First-principles data

Compound & Symmetry & System & Theory & Remark & Result & lab value \\
\hline
cubic Ti6Ga2S (titanium gallium sulfide) & Fm-3m, no. 225 & - & HISS+SOC & doubtful: the gap is so narrow that the bands may be crossed or inverted & theoretical minimum direct energy gap 0.028 eV & - \\
AlGa3N4 & Amm2 & on the lattice of AlIn3N4 & hybrid DFT (HSE06) & - & theoretical minimum direct energy gap 1.898 eV; harmonic average of the effective mass of holes over crystal directions 0.622 m_0 & AlGa3N4 (alloy, P63mc): band gap = 3.95 eV (film, 106 nm, 300 K, spectroscopic ellipsometry) \\
cubic Kr & Fm-3m, no. 225 & +1% isotropic strain within the (111) plane & HSE06+D3 & - & theoretical minimum direct energy gap 8.634 eV & unstrained Kr (solid, Fm-3m): band gap = 11.6 eV (single crystal) \\
tetragonal ordered Cs0.5K0.5CaAs & P4mm, no. 99 & - & hybrid DFT (HSE06) & - & theoretical minimum direct energy gap 2.177 eV; median of the energy distribution of optical transitions 4.601 eV & - \\